First-principles data

At the r2SCAN meta-GGA level, NiRuF6 (No. 148) shows a site magnetic moment (max.) of 1.68 μ_B and a μ_0M_s of 0.00 T. According to r2SCAN meta-GGA, L10 platinum manganese has a site magnetic moment (max.) of 4.10 μ_B, a μ_0M_s of 0.00 T, an absolute value of the spin polarization at E_F of 0.00 % and a FM stabilisation energy against the most favourable competing order of -123 meV per magnetic atom. As measured, MnPt (P4/mmm) has an ordered moment of 4.3 μB (tetragonal, for Mn, 290 K). At the r2SCAN meta-GGA level, Zr2Co2Zn (No. 71) shows a site magnetic moment (max.) of 0.93 μ_B, a μ_0M_s of 0.00 T, an absolute value of the spin polarization at E_F of 0.00 % and a FM stabilisation energy against the most favourable competing order of -7 meV per magnetic atom. According to r2SCAN meta-GGA, CeAu2Al2 (P4/nmm) has a site magnetic moment (max.) of 1.00 μ_B, a μ_0M_s of 0.00 T, an absolute value of the spin polarization at E_F of 0.00 % and a FM stabilisation energy against the most favourable competing order of -12 meV per magnetic atom. According to r2SCAN meta-GGA, trinickel diborate (No. 58) has a site magnetic moment (max.) of 1.66 μ_B, a μ_0M_s of 0.00 T and a FM stabilisation energy against the most favourable competing order of -9 meV per magnetic atom. At the r2SCAN+rVV10 level, Mo3Se3Br (No. 148) (remark: the magnetic order is undecided) shows a site magnetic moment (max.) of 0.16 μ_B, a μ_0M_s of 0.07 T, an absolute value of the spin polarization at E_F of 8 % and a FM stabilisation energy against the most favourable competing order of 0.0 meV per magnetic atom. According to r2SCAN+U, LaCrSbO6 (Cc) has a site magnetic moment (max.) of 1.69 μ_B, a μ_0M_s of 0.00 T and a FM stabilisation energy against the most favourable competing order of -1 meV per magnetic atom. According to r2SCAN+rVV10, V5Cr (Cmmm) has a site magnetic moment (max.) of 0.98 μ_B, a μ_0M_s of 0.17 T and an absolute value of the spin polarization at E_F of 3 %. According to r2SCAN+U, Al2VO5 (No. 63) (remark: the magnetic order is undecided) has a site magnetic moment (max.) of 0.79 μ_B, a μ_0M_s of 0.15 T and a FM stabilisation energy against the most favourable competing order of 0.0 meV per magnetic atom. According to r2SCAN meta-GGA, Nb4Cr2Si5 (Ibam) has a site magnetic moment (max.) of 2.05 μ_B, a μ_0M_s of 0.00 T, an absolute value of the spin polarization at E_F of 0.00 % and a FM stabilisation energy against the most favourable competing order of -98 meV per magnetic atom. At the r2SCAN+rVV10 level, CrSeBr (Pmmn) (remark: the magnetic order is undecided) shows a site magnetic moment (max.) of 2.91 μ_B, a μ_0M_s of 0.49 T and a FM stabilisation energy against the most favourable competing order of 0.0 meV per magnetic atom. According to r2SCAN meta-GGA, GdAuTe2 (P-421m) (remark: the magnetic order is undecided) has a site magnetic moment (max.) of 7.02 μ_B, a μ_0M_s of 0.00 T and a FM stabilisation energy against the most favourable competing order of -1 meV per magnetic atom. According to r2SCAN meta-GGA, Sc2CuSi2 (No. 12) (remark: the magnetic order is undecided) has a site magnetic moment (max.) of 0.14 μ_B, a μ_0M_s of 0.06 T and an absolute value of the spin polarization at E_F of 36 %. According to r2SCAN+rVV10, CoGa2S4 (I-4) has a site magnetic moment (max.) of 2.33 μ_B, a μ_0M_s of 0.00 T and a FM stabilisation energy against the most favourable competing order of -10 meV per magnetic atom. At the r2SCAN+U level, GdCu6O8I (No. 225) (remark: the magnetic order is undecided) shows a site magnetic moment (max.) of 6.85 μ_B, a μ_0M_s of 0.17 T, an absolute value of the spin polarization at E_F of 100 % and a FM stabilisation energy against the most favourable competing order of -2 meV per magnetic atom. According to r2SCAN meta-GGA, Rb2CoF4 (No. 139) has a site magnetic moment (max.) of 2.59 μ_B, a μ_0M_s of 0.00 T and a FM stabilisation energy against the most favourable competing order of -50 meV per magnetic atom. According to r2SCAN+U, TlCu5V3O13 (P-1) (remark: the magnetic order is undecided) has a site magnetic moment (max.) of 0.72 μ_B, a μ_0M_s of 0.00 T and a FM stabilisation energy against the most favourable competing order of -7 meV per magnetic atom. According to r2SCAN meta-GGA, dicalcium ruthenate (No. 14) has a site magnetic moment (max.) of 1.12 μ_B, a μ_0M_s of 0.27 T, an absolute value of the spin polarization at E_F of 100 % and a FM stabilisation energy against the most favourable competing order of 6 meV per magnetic atom. Measurements on Ca2RuO4 (S-Pbca (insulating)) find an ordered moment of 1.3 μB (for Ru, neutron powder diffraction). At the r2SCAN meta-GGA level, MgFe2PdO6 (R3) shows a site magnetic moment (max.) of 3.79 μ_B, a μ_0M_s of 0.00 T and a FM stabilisation energy against the most favourable competing order of -40 meV per magnetic atom. According to r2SCAN meta-GGA, AgV2O6 (P-1) has a site magnetic moment (max.) of 0.37 μ_B, a μ_0M_s of 0.00 T and a FM stabilisation energy against the most favourable competing order of -48 meV per magnetic atom. According to r2SCAN meta-GGA, gamma′-Fe4N (Pm-3m) has a site magnetic moment (max.) of 3.12 μ_B, a μ_0M_s of 2.33 T, an absolute value of the spin polarization at E_F of 60 % and a FM stabilisation energy against the most favourable competing order of 272 meV per magnetic atom. As measured, it has an ordered moment of 2 μB (for Fe, face-centre site) and a saturation magnetisation of 1.75 T (293 K). At the r2SCAN meta-GGA level, ErMnAl (No. 74) (remark: 4f moments left out) shows a site magnetic moment (max.) of 3.72 μ_B, a μ_0M_s of 0.00 T, an absolute value of the spin polarization at E_F of 0.00 % and a FM stabilisation energy against the most favourable competing order of -60 meV per magnetic atom. At the r2SCAN meta-GGA level, Sc2Zr3N4 (No. 164) shows a site magnetic moment (max.) of 0.11 μ_B, a μ_0M_s of 0.00 T, an absolute value of the spin polarization at E_F of 0.00 % and a FM stabilisation energy against the most favourable competing order of -27.3 meV per magnetic atom. At the r2SCAN meta-GGA level, cubic cobaltous oxide (No. 225) shows a site magnetic moment (max.) of 2.51 μ_B and a μ_0M_s of 0.00 T. Measurements on it find an ordered moment of 3.8 μB (rock salt, for Co).